compound; space group; case; method; volume [Å³/atom]; observed
Pt2Cu; Pnma; -; DFT-r2SCAN; 14.2; -
LiNdTiO4; P4/nmm; -; DFT-r2SCAN; 12.0; -
Sr2Mn2O5; Pbam; -; r2SCAN+U+rVV10; 12.4; volume = 12.58 Å³/atom (diffraction)
Y3AsS2; Immm; -; DFT-r2SCAN; 22.3; -
TiCu3Al; P21/m; -; DFT-r2SCAN; 13.2; -
Nb2PtTe6; C2/m; -; r2SCAN+rVV10; 27.3; -
CdGa4P4S; R3m; -; DFT-r2SCAN; 21.1; -
BaSc2Te4; Pnma; -; r2SCAN+rVV10; 31.9; -
Ca16HfGe15N32; I-4; -; r2SCANh; 13.3; -
FeNiPt2; P4/mmm; -; DFT-r2SCAN; 13.5; -
YCr(BO3)2; R-3; -; DFT-r2SCAN; 10.2; -
Ti4N3; R-3m; without spin polarization; DFT-r2SCAN; 10.7; -
Zr3C2N; Immm; -; DFT-r2SCAN; 12.7; -
V2MoRe; Fm-3m; -; DFT-r2SCAN; 14.0; -
ZnAl2GeN4; I-42m; -; DFT-r2SCAN; 10.8; -
Sc2AsS; Pnma; -; DFT-r2SCAN; 19.7; -